According to rev-vdW-DF2, alpha-LaS2 (P21/c) has a mean atomic volume of 23 Å3/atom. Experiment gives LaS2 (Pnma) a volume of 22.93 Å³/atom (diffraction).

At the r²SCAN+rVV10 level, triclinic Nb2SnSeS4 (P-1, triclinic) shows a mean atomic volume of 22 Å3/atom.

According to r²SCAN+U, HfV2O7 (Pa-3) has a mean atomic volume of 17 Å3/atom. Measurements on HfV2O7 (Pa-3) find a volume of 16.77 Å³/atom (diffraction).

At the r²SCAN+U level, ilmenite-type CuVO3 (R-3) shows a mean atomic volume of 10 Å3/atom.

According to r²SCAN+rVV10, BaLa2PdPt2 (Cmcm) has a mean atomic volume of 26 Å3/atom.

According to DFT (r2SCAN), Sc35GeN32 (P3m1) has a mean atomic volume of 12 Å3/atom.

According to r²SCAN+rVV10, cubic Hf3Mg2Se8 (P213, cubic) has a mean atomic volume of 25 Å3/atom.

According to r²SCAN+rVV10, hexagonal In5Ni3Rb3 (P-6m2, hexagonal) has a mean atomic volume of 36 Å3/atom.

According to r²SCAN+rVV10, CdCm2Se4 (Fd-3m) has a mean atomic volume of 30 Å3/atom.

At the r²SCAN+U level, hexagonal MnPbO3 (P63mc, hexagonal) shows a mean atomic volume of 14 Å3/atom.

According to DFT (r2SCAN), cubic Si9P4S12 (I-43m, cubic) has a mean atomic volume of 23 Å3/atom.

According to DFT (r2SCAN), monoclinic Mo35TaN19 (Cm, monoclinic) has a mean atomic volume of 12 Å3/atom.